Calculated properties

Compound & Symmetry & Case & Functional & Remark & Result & lab value \\
\hline
BaRh2AsP & I4mm & - & PBEsol & - & electronic DOS in a window of about ±0.2 eV centered on the Fermi energy 0.619 states/eV per atom; G$_{H}$ 48.65 GPa; polycrystalline Young's modulus (Hill) 123.8 GPa; elastic stiffness c11 174.1 GPa; elastic stiffness c12 70.84 GPa; elastic stiffness c13 60.27 GPa & - \\
ordered Mg$_{0.25}$Zn$_{0.25}$Cd$_{0.5}$Se & Cm, no. 8 & - & r2SCAN & - & static ε$_{r}$ 9.0 & - \\
ordered YSi$_{0.25}$Ge$_{0.75}$ & Cm, no. 8 & - & PBEsol & - & atomic volume 21.8 Å³/atom & - \\
PbGe$_{3}$Si$_{8}$ & P3m1, no. 156 & - & PBEsol & - & atomic volume 22.0 Å³/atom & - \\
Zn$_{3}$SbI$_{3}$ & Pm, no. 6 & - & LDA & - & directionally averaged hole effective mass (harmonic mean) 0.215 m₀ & - \\
Te4O4SeS3 & Cm & - & rVV10 & - & atomic volume 19.8 Å³/atom & - \\
L12-ordered AgCu$_{3}$ & - & with the lattice vectors of PdCu$_{3}$ & HSEsol & - & calculated band gap E$_{g}$ 0.00 eV & - \\
Ti8CN & Fm-3m & - & r2SCAN & - & heat of formation -0.59 eV/atom & - \\
MgZrPdZn & F-43m & - & r2SCAN & - & heat of formation -0.51 eV/atom & - \\
SrNiCuSi & R3m, no. 160 & with the lattice vectors of SrNiCuGa & SCAN & - & electronic DOS in a window of about ±0.2 eV centered on the Fermi energy 0.465 states/eV per atom; average band velocity magnitude at E$_{F}$ 5.479 10⁵ m/s & - \\
magnesium cyanamide & R$\bar{3}$m, no. 166 & - & PET-MAD-S 1.6 (machine-learned potential) & - & atomic volume 10.9 Å³/atom & - \\
Hf$_{2}$ZrS$_{6}$ & Cm, no. 8 & uniaxial strain ∥ [100]: -1% & r2SCAN+D3(BJ)-ATM+SOC & - & atomic volume 22.3 Å³/atom & - \\
monocalcium aluminate & Fd$\bar{3}$m, no. 227 & - & r2SCAN+D3(BJ) & - & min. optical phonon freq. at Γ (imag. as negative) 235.2 1/cm; ε$_{∞}$ (isotropic average) 3.140; n$_{avg}$ (long-wavelength limit, mean over directions) 1.772; n$_{e}$ − n$_{o}$ 0.000 & CaAl2O4 (P21/c): refractive index 1.643 (at 589 nm), size of the birefringence 0.02 (single crystal, at 589 nm) \\
monoclinic barium carbonate & - & at p = 8 GPa & PBEsol & - & static ε$_{r}$ 9.9 & BaCO3 (Pnma) at ambient pressure: static permittivity 8.5 (at 167 kHz) \\
Rb$_{2}$HfBr$_{4}$I$_{2}$ & C2/m, no. 12 & - & HSE06 & - & heat of formation -1.72 eV/atom & - \\
ordered Sc$_{0.25}$Ga$_{0.25}$Al$_{0.5}$N & Cm, no. 8 & uniaxial strain ∥ [001]: -1% & TASK & - & calculated band gap E$_{g}$ 4.40 eV & - \\
L10 NiFe & P4/mmm, no. 123 & - & r2SCAN & - & min. optical phonon freq. at Γ (imag. as negative) 211.1 1/cm & - \\
ordered MgSe$_{0.25}$Te$_{0.75}$ & Cmmm, no. 65 & - & mBEEF & - & heat of formation -0.97 eV/atom & - \\
CuGaBr4 & I-4 & - & r2SCAN & - & volumetric mass density 4.211 g/cm³; average nearest-neighbor distance ⟨d$_{NN}$⟩ 2.371 Å; unit-cell edge length c 10.63 Å; mean distance between the gallium site and the 4 closest atoms 2.357 Å & - \\
TiGe & P6$_{3}$/mmc, no. 194 & - & vdW-DF-C09 & without LO-TO splitting & top zone-centre optical mode 326 1/cm & - \\
Fr$_{2}$Ag$_{3}$Au$_{3}$S$_{4}$ & P$\bar{1}$, no. 2 & - & BEEF-vdW & - & directionally averaged hole effective mass (harmonic mean) 0.708 m₀ & - \\
BaPdInAl & R3m, no. 160 & - & rMS-RPBEl & - & electronic DOS in a window of about ±0.2 eV centered on the Fermi energy 0.871 states/eV per atom; average band velocity magnitude at E$_{F}$ 3.765 10⁵ m/s & - \\
NiPdZn$_{2}$As$_{2}$ & P$\bar{4}$m2, no. 115 & uniaxial strain ∥ [100]: +1.5% & BEEF-vdW & - & atomic volume 17.1 Å³/atom & - \\
W$_{2}$NbRu$_{2}$Cu & P4mm, no. 99 & - & PBEsol & - & ρ(300 K) 31.9 μΩ cm & - \\
TiZrGeSe$_{6}$ & R3, no. 146 & - & optB88-vdW & - & electronic DOS in a window of about ±0.2 eV centered on the Fermi energy 0.383 states/eV per atom & - \\
Rb2KIrO6 & Fm-3m & - & MS0 & - & heat of formation -1.09 eV/atom & - \\
Sr2Cr3As2O2 & I-4m2 & - & r2SCAN & without LO-TO splitting & top zone-centre optical mode 467 1/cm & - \\
rutile VO2 & P42/mnm & - & PBEsol & - & total magnetic moment per atom 0.33 μB/atom & - \\
NaHO & Cmc21 & - & PBEsol & - & atomic volume 9.7 Å³/atom & NaHO (P21/m): volume 10.98 Å³/atom (diffraction) \\
ordered Pd$_{2}$Ag$_{2}$Al$_{0.5}$Ga$_{0.5}$ & Cmmm, no. 65 & - & LDA & doubtful: it includes the strain energy of another functional's geometry & heat of formation -0.43 eV/atom & - \\
SrPdH$_{6}$ & R$\bar{3}$m, no. 166 & uniaxial [0001] strain of -2.25%, laterally clamped & r2SCAN & - & E$_{strained}$ − E$_{unstrained}$ 1.088 meV per atom; uniaxial stress (tension positive) -1.547 GPa & - \\
ordered TiZnIn$_{0.5}$Ga$_{0.5}$ & P$\bar{6}$m2, no. 187 & - & PBEsol & doubtful & ρ$_{ph}$(300 K) in the ab plane 51.33 μΩ cm; c-axis electron-phonon resistivity at 300 K 37.67 μΩ cm; electron-phonon mass enhancement parameter λ 0.105; electron mean free path (EMFP) at 300 K 12.92 nm & - \\